DFT results

Formula; Symmetry; System; experiment; Functional; Remark; Result
stishovite (silica); -; -; -; DFT (LDA); -; hole mass (harmonic mean over directions) 1.215 m_e
ScAl2N3; P3m1; +3% uniaxial strain along [0001], other dimensions held; -; GLLB-SC; doubtful; hole mass (harmonic mean over directions) 1.248 m_e
zinc-blende beryllium sulfide; -; -; -; DFT-PBEsol; -; hole mass (harmonic mean over directions) 0.452 m_e
SrF2; Fm-3m; on the lattice of HgF2; -; DFT-r2SCAN; doubtful; hole mass (harmonic mean over directions) 2.016 m_e
wurtzite copper(I) chloride; No. 186; -; CuCl (F-43m): hole mass = 2 m_e (experimental value from a literature table); PW91; -; hole mass (harmonic mean over directions) 0.914 m_e
hexagonal lanthanum oxysulfide; -; (0001) in-plane biaxial strain of +4.5%, no out-of-plane cell relaxation; -; PW91; -; hole mass (harmonic mean over directions) 1.922 m_e
Cs₃Br₂Cl; No. 164; -; -; DFT (LDA); -; "hole mass (harmonic mean over directions) 0.974 m_e; shear modulus (Hill average) 12.42 GPa; Young's modulus (Hill average) 31.44 GPa; highest zone-centre vibration of the computed cell 104.8 cm⁻¹; energy of mixing from CsCl and CsBr in the Pm-3m structure 7.078 meV/atom; Poisson's ratio (Hill average) 0.266"
ScBO3; R-3c; on the lattice of LuBO3; -; vdW-DF-cx; doubtful; hole mass (harmonic mean over directions) 1.843 m_e